Computed values

When Au2ScGaO4 (P-3m1) is calculated with PBE, the volume per atom is 13.3 Å3/atom. We ran PET-OMAD-S (machine-learned potential) on Al2 Ga1 N2 P1 (P21, monoclinic) and found that its volume per atom is 13.3 Å3/atom. When gamma-CuI (F-43m) (-0.75% biaxial strain in the (111) plane) is calculated with PBEsol+D3, the volume per atom is 25.3 Å3/atom. As measured, unstrained CuI (F-43m) has a volume of 27.74 Å³/atom (diffraction). When ZnSiO3 (C2/m) is calculated with rigid-ion Morse (force field) (remark: doubtful: it relaxed to a cell whose proportions differ from the given one's by over 8%), the volume per atom is 10.8 Å3/atom. Measurements on ZnSiO3 (C2/c) find a volume of 11.05 Å³/atom (diffraction). We ran r2SCAN on C5 Hf1 Ta2 W2 (C2/m, monoclinic) and found that its volume per atom is 11.1 Å3/atom. We ran PBE on Ti1 W1 (Pm-3m, cubic) ((001) biaxial strain, ε = -1%) and found that its volume per atom is 15.9 Å3/atom. We ran PBE on Ga1 In5 N6 (P3m1, trigonal) and found that its volume per atom is 15.4 Å3/atom. When Hf1 O6 Pb2 Sn1 (P4mm, tetragonal) ((001) biaxial strain, ε = +0.5%) is calculated with PBEsol, the volume per atom is 14.0 Å3/atom. We ran PET-OMat-S (machine-learned potential) on Cd1 Te2 Zn1 (R3m, rhombohedral) and found that its volume per atom is 32.9 Å3/atom. When Ge1 Pd2 (P63/mmc, hexagonal) is calculated with PBEsol, the volume per atom is 14.6 Å3/atom. We ran MACE-MPA-0 (machine-learned potential) on SrSiSb2 (P3m1) (remark: doubtful: it relaxed to a cell whose proportions differ from the given one's by over 8%) and found that its volume per atom is 37.5 Å3/atom. We ran LDA on Cr1 Ni1 O4 (Cmcm, orthorhombic) ((001) biaxial strain, ε = +1.6%) and found that its volume per atom is 10.7 Å3/atom. In experiments on unstrained Cr1 Ni1 O4 (Cmcm), the volume is 11.57 Å³/atom (diffraction). When NaCl-type SnS is calculated with PET-OMAD-S (machine-learned potential), the volume per atom is 23.6 Å3/atom. Measurements on it find a volume of 24.39 Å³/atom (diffraction). We ran SevenNet-0+D3(BJ) (machine-learned potential) on Zn2NCl (P3m1) (+3% biaxial strain in the (0001) plane) and found that its volume per atom is 17.8 Å3/atom. We ran PBEsol on Hf1 Lu1 Mg6 (P-6m2, hexagonal) and found that its volume per atom is 22.3 Å3/atom. When Al1 Ti1 (P-6m2, hexagonal) ((0001) biaxial strain, ε = +3%) is calculated with PBEsol, the volume per atom is 17.0 Å3/atom.